MgCd2Zn3S3Se3 (P31m) was studied in PBE, where its ΔE$_{f}$ equals -0.8 eV atom⁻¹. Cs$_{2}$RbI$_{3}$ (I4/mmm, no. 139) was studied in PBE+D3 (remark: doubtful: it includes the strain energy of another functional's geometry), where its ΔE$_{f}$ equals -1.8 eV atom⁻¹. Within PET-OMAD-S+D3(BJ) (machine-learned potential), Al$_{3}$In$_{5}$Ga$_{2}$As$_{10}$ (Pm, no. 6) is found to have a ΔE$_{f}$ of -0.2 eV atom⁻¹. Sc$_{3}$AlO$_{6}$ (R3, no. 146) was studied in MACE-MPA-0 (machine-learned potential), where its ΔE$_{f}$ equals -3.5 eV atom⁻¹. rock-salt NaI was studied in PBEsol, where its ΔE$_{f}$ equals -1.4 eV atom⁻¹. Experiment gives NaI (Fm-3m) a formation enthalpy of -287.9 kJ/mol (298 K, thermochemical table). rock-salt LaP (Fm-3m, no. 225) was studied in PET-OMat-S (machine-learned potential), where its ΔE$_{f}$ equals -1.6 eV atom⁻¹. In the lab, it shows a formation enthalpy of -72.2 kcal/mol (NaCl type). Within PBE+D3(BJ), Mg2ClBr3 (P2/m) is found to have a ΔE$_{f}$ of -1.8 eV atom⁻¹. Within PBEsol, GaAl$_{3}$PSb$_{3}$ (Pm, no. 6) is found to have a ΔE$_{f}$ of -0.2 eV atom⁻¹.